First-principles data

According to RPBE, rhombohedral Ag$_{2}$CuO$_{2}$ (R$\bar{3}$m) has a volume of 13.1 A^3/atom. According to PBE, TiVO4 (I-4m2) (-3.6% uniaxial strain along [001]) has a volume of 11.2 A^3/atom. According to PBEsol, spinel magnesium indium oxide has a volume of 12.8 A^3/atom. Experimentally, Nb5N6 (P63/mcm) has a volume of 11.02 Å³/atom (diffraction). According to PBE, hexagonal Nb$_{5}$N$_{6}$ (P6$_{3}$/mcm) has a volume of 11.2 A^3/atom. At the PBE level, monoclinic InGa$_{2}$Al$_{3}$N$_{6}$ (Cm) shows a volume of 11.8 A^3/atom. At the PET-OMAD-S (machine-learned potential) level, orthorhombic LiAgB$_{2}$C$_{2}$ (Imm2) shows a volume of 9.0 A^3/atom. According to PET-OMAD-S (machine-learned potential), rhombohedral Na$_{2}$SnWO$_{6}$ (R$\bar{3}$) (under biaxial strain of -1.5% in the (0001) plane) has a volume of 11.6 A^3/atom. According to PBE+D3(BJ), HfWS2Se2 (P3m1) (at 1 GPa) has a volume of 20.1 A^3/atom. When PbZrO3 (Amm2) is measured, the volume is 14.36 Å³/atom (diffraction). At the PBE level, orthorhombic lead zirconate (Amm2) shows a volume of 15.1 A^3/atom. At the PBEsol level, Ga3PAs2 (Cc) shows a volume of 21.8 A^3/atom. At the CHGNet 0.3.0 (machine-learned potential) level, monoclinic ordered Ge$_{0.5}$Si$_{1.5}$C$_{3}$ (Cm) (under biaxial strain of -2.4% in the (010) plane) (remark: doubtful: it relaxed to a cell whose proportions differ from the given one's by over 8%) shows a volume of 9.4 A^3/atom. According to Tersoff (force field), trigonal GeSi$_{5}$ (P3m1) (under an applied pressure of 3 GPa) has a volume of 19.8 A^3/atom. At the SevenNet-0 (machine-learned potential) level, CdZnIn4O8 (F-43m) shows a volume of 13.9 A^3/atom. According to LDA, monoclinic ordered Ge$_{0.5}$Si$_{2.5}$N$_{4}$ (Pm) (under biaxial strain of -0.8% in the (010) plane) has a volume of 10.5 A^3/atom. At the SevenNet-l3i5 (machine-learned potential) level, tetragonal Ba$_{2}$ZrNbO$_{6}$ (P4/mmm) shows a volume of 14.9 A^3/atom. At the r²SCAN level, tetragonal ordered InP$_{0.5}$As$_{0.5}$ (P$\bar{4}$m2) shows a volume of 27.1 A^3/atom. At the LDA level, ε-InSe (P-6m2) (+1.5% biaxial strain in the (0001) plane) shows a volume of 28.7 A^3/atom. At the r²SCAN level, Sn2Pb2TeSSe2 (P4/mmm) ((100)-plane biaxial strain: +1.5%) shows a volume of 29.7 A^3/atom. According to MACE-MPA-0 (machine-learned potential), CdIn2Se4 (I-42m) (+2.4% biaxial strain in the (001) plane) has a volume of 31.2 A^3/atom. Measurements on unstrained ScAlO3 (Pnma) find a volume of 9.30 Å³/atom (293 K, diffraction). According to PET-MAD-S 1.6 (machine-learned potential), orthorhombic perovskite scandium aluminate (under biaxial strain of +2.4% in the (001) plane) has a volume of 9.6 A^3/atom. At the PET-MAD-S 1.6 (machine-learned potential) level, rhombohedral AlGaMgO$_{4}$ (R3m) (under biaxial strain of +1.2% in the (11$\bar{2}$0) plane) shows a volume of 10.4 A^3/atom. When unstrained PbO2 (P42/mnm) is measured, the volume is 13.88 Å³/atom (diffraction). According to PW91, β-lead dioxide (uniaxial [001] strain of -3%) has a volume of 15.3 A^3/atom. At the revTPSS level, gamma-titanium aluminide (P4/mmm) (uniaxial [100] strain of +1%) shows a volume of 15.9 A^3/atom. At the PET-OMAD-S (machine-learned potential) level, hexagonal Ti$_{3}$Sn shows a volume of 17.3 A^3/atom.